Computed values

ordered In0.6Al0.4P0.4Sb0.6 (Imm2, #44); PET-OMat-S (machine-learned potential); formation energy from the elements -0.16 eV/atom
Ru4Co (R-3m, #166); GGA-PBE; formation energy from the elements 0.16 eV/atom
NiAuSi4 (P4/mmm, #123); r²SCAN (remark: doubtful: it includes the strain energy of another functional's geometry); formation energy from the elements 0.05 eV/atom
Ni5In4Sn (Cm); r²SCAN; formation energy from the elements -0.02 eV/atom
YScB2S6 (R-3); revTPSS; formation energy from the elements -1.16 eV/atom
Ir2NiCoAl4 (Cmmm, #65); GGA-PBEsol; formation energy from the elements -0.79 eV/atom
LaAlO3 (Imma, #74); r²SCAN (remark: doubtful: it includes the strain energy of another functional's geometry); formation energy from the elements -3.69 eV/atom; vs experimental value: LaAlO3 (perovskite, R-3c): formation enthalpy -1801.6 kJ/mol (298 K)
ordered CdS0.5Se0.5 (R-3m, #166); GGA-PBEsol (remark: doubtful: it includes the strain energy of another functional's geometry); formation energy from the elements -0.48 eV/atom
HfMoNbN3 (Imm2); vdW-DF-C09; formation energy from the elements -1.45 eV/atom
NaLiTa2O6 (Pmm2); DFT-LDA; formation energy from the elements -2.98 eV/atom
LaLuAl2O6 (R32); r2SCAN+D3(BJ)-ATM; formation energy from the elements -3.60 eV/atom
TaMoSeTe3 (P-3m1, #164); RPBE (remark: doubtful: it includes the strain energy of another functional's geometry); formation energy from the elements -0.26 eV/atom
TlGeI3 (R3m, #160); GGA-PBEsol; formation energy from the elements -0.57 eV/atom
CdSiN2 (P-6m2, #187); SevenNet-0 (machine-learned potential); formation energy from the elements 0.62 eV/atom
Mo4Se3Te5 (P3m1); rSCAN (remark: doubtful: it includes the strain energy of another functional's geometry); formation energy from the elements -0.46 eV/atom
AlB2-type WB2 (P6/mmm, #191); GGA-PBEsol; formation energy from the elements -0.13 eV/atom
LiCuZrS3 (Cmcm, #63); GGA-PBE; formation energy from the elements -1.19 eV/atom
ordered Hg0.2Zn0.8Te (I-4m2, #119); SevenNet-l3i5 (machine-learned potential); formation energy from the elements -0.42 eV/atom
L12 YAl3; optB88-vdW; formation energy from the elements -0.47 eV/atom; vs experimental value: YAl3 (P63/mmc): formation enthalpy -185.6 kJ/mol (Calvet calorimetry)
NbNiGe2Si2 (F222, #22); GGA-PBE; formation energy from the elements -0.03 eV/atom
PbZnSe2 (R-3m, #166); AM05; formation energy from the elements -0.46 eV/atom
CoSi (F-43m, #216); revPBE; formation energy from the elements 0.41 eV/atom; vs experimental value: CoSi (FeSi type, P213): formation enthalpy -24 kcal/mol, or -0.52 eV/atom
BaAl2HfO6 (P4/mmm, #123); MS2 (remark: doubtful: it includes the strain energy of another functional's geometry); formation energy from the elements -2.90 eV/atom
ZrNiGe2Si2 (C2, #5); DFT-LDA (remark: doubtful: it includes the strain energy of another functional's geometry); formation energy from the elements -0.17 eV/atom
Ba2HfRuO6 (Fm-3m, #225); r²SCAN; formation energy from the elements -2.92 eV/atom
HfVN2 (P-6m2, #187); PET-OMat-S (machine-learned potential); formation energy from the elements -1.32 eV/atom
ordered Cd0.25Zn0.75S0.5Se0.5 (P3m1, #156); GGA-PBE; formation energy from the elements -0.69 eV/atom
Zr3VO8 (Pm-3m); r²SCAN; formation energy from the elements -3.27 eV/atom
Pb2SnZr3O9 (P-3m1, #164); r²SCAN; formation energy from the elements -2.60 eV/atom
ordered SnS0.25Se1.75 (Pm, #6); r2SCAN+D3(BJ); formation energy from the elements -0.45 eV/atom
BeZn3S4 (P3m1, #156); PET-MAD-S 1.6+D3(BJ) (machine-learned potential); formation energy from the elements -1.08 eV/atom
Ge3SSeTe (P3m1, #156); PET-MAD-S 1.6 (machine-learned potential) (remark: doubtful: it relaxed to a cell whose proportions differ from the given one's by over 8%); formation energy from the elements -0.11 eV/atom